Computed values

strontium lead niobium oxide (SrPbNb2O8) in C2/m by DFT-r2SCAN (remark: doubtful) => hole mass (harmonic mean over directions) 1.860 m_e
Ta-Nb-Cu-In compound TaNbCu3In3 in P4mm by DFT-PBEsol => bulk modulus 125 GPa
gold indium copper antimonide (Au2In2CuSb) in R3m by BEEF-vdW => density of states within about 0.2 eV of the Fermi level 0.370 states/eV per atom
silver boride (AgB) in R-3m by rev-vdW-DF2 (remark: doubtful) => mean Fermi velocity 8.449 10⁵ m/s
Cu2GeS2Te in Imm2, -1% uniaxial deformation along [010] by DFT-HSE06 => volume 21.2 Å³/atom
SrIn2I4 in C2/m, -2.4% biaxial strain in the (010) plane, other dimensions held by r2SCAN50 => computed smallest direct gap 4.962 eV
orthorhombic BeSiN2 in Pna21, at 5 GPa by DFT-HSE06 => computed smallest direct gap 6.668 eV
lanthanum lithium oxide (LaLiO2) in P6_3/mmc by DFT-PBEsol => formation energy -2.75 eV/atom
lithium cadmium titanium oxide (Li2CdTiO4) in I-4 by DFT-PBEsol => elastic Debye temperature 388.4 K
gold copper bromide (AuCuBr6) in R-3 by HISS => mean electron effective mass 0.62 m_e
Fe8Sb3As in I4mm by DFT-PBEsol => energy of mixing from Fe2As and Fe2Sb in the P4/nmm structure 39.82 meV/atom, Poisson's ratio (Hill average) 0.334, longitudinal speed of sound in a polycrystal 4.131 km/s, transverse speed of sound in a polycrystal 2.061 km/s, elastic Debye temperature 281.9 K
cadmium mercury zinc sulfide (Cd2Hg2ZnS5) in R3m, under biaxial strain of +0.75% in the (0001) plane by Stillinger-Weber (force field) => lowest optical phonon at the zone centre (negative if imaginary) 39.60 cm⁻¹
RaMgPH in P3m1, under biaxial strain of +0.5% in the (0001) plane by r2SCAN+D3(BJ) => lowest optical phonon at the zone centre (negative if imaginary) 125.4 cm⁻¹, mean electronic relative permittivity 6.720, long-wavelength refractive index (mean over directions) 2.592, birefringence (extraordinary less ordinary index) -0.075
Ga4PAs2Sb in Amm2 by PET-OMAD-S (machine-learned potential) => elastic Debye temperature 304.9 K
Ga8TeSe7 in P3m1, uniaxial ε_[11-20] = +1.5%, ε_⊥ = 0 by rVV10 (remark: without LO-TO splitting) => highest zone-center phonon frequency 280 cm-1
MgNiTh2N4 in Pmm2, +3% shear strain between [001] and [100] by DFT-r2SCAN => mean distance to the nearest neighbour 2.181 Å, shortest distance from Th to its first shell of neighbours 2.282 Å, longest distance from Th to its first shell of neighbours 2.843 Å
Cd6Si2N in Fm-3m by DFT-PBEsol => bulk modulus 79 GPa
ScLaRu2Sn2 in P4mm by DFT-PBEsol => formation energy -0.52 eV/atom
Zn-Ag-Au compound Zn8AgAu in P2/m by DFT-r2SCAN => lowest optical phonon at the zone centre (negative if imaginary) 36.20 cm⁻¹
Rb2Mg2SbBi in P4mm by vdW-DF => formation energy -0.64 eV/atom
CdAsS2Br in C2/m by DFT (LDA) => volume 21.8 Å³/atom
V2MoAl in P42/mmc by DFT (LDA) => volume 13.6 Å³/atom
MgS2O6 in R3 by HSE06+D3(BJ) (remark: doubtful) => hole mass (harmonic mean over directions) 2.855 m_e
ruthenium palladium silicide (RuPdSi2) in P4/mmm by SG4 => lowest optical phonon at the zone centre (negative if imaginary) 75.14 cm⁻¹
Be4Si3CN8 in C2 by DFT-PBEsol (remark: doubtful: the cell and its end members may not have kept one structure) => energy of mixing from BeCN2 and BeSiN2 in the I-42d structure 96.12 meV/atom
copper indium diselenide (CuInSe2) in P3m1 by PET-OMat-S (machine-learned potential) (remark: without LO-TO splitting) => highest zone-center phonon frequency 212 cm-1; vs measured: CuInSe2 (I-42d): highest zone-centre phonon = 212 cm⁻¹ (unpolarised far-infrared reflectivity)
lutetium niobate (LuNbO4) in Pban by Hartree-Fock (remark: without LO-TO splitting) => highest zone-center phonon frequency 876 cm-1
zirconium tin oxide (ZrSnO4) in I4_1/a by rigid-ion Morse (force field) (remark: doubtful: the cell and its end members may not have kept one structure) => energy of mixing from ZrO2 and SnO2 in the P42/nmc structure 11.34 meV/atom
SrSbBiO6 in P312 by DFT-HSE06 => computed band gap 3.31 eV
silver germanide (Ag3Ge) in Pm-3m by DFT-PBEsol => electron-phonon coupling constant λ 0.543, electrons' mean free path at 300 K 8.350 nm
magnesium zinc oxide (Mg2ZnO3) in P3m1, under an applied pressure of 12 GPa by vdW-DF2 => volume 10.9 Å³/atom
tristrontium silicate (Sr3SiO5) in I4/mcm by DFT-r2SCAN => volume 14.2 Å³/atom; vs measured: Sr3SiO5 (P4/ncc): volume = 14.32 Å³/atom (diffraction)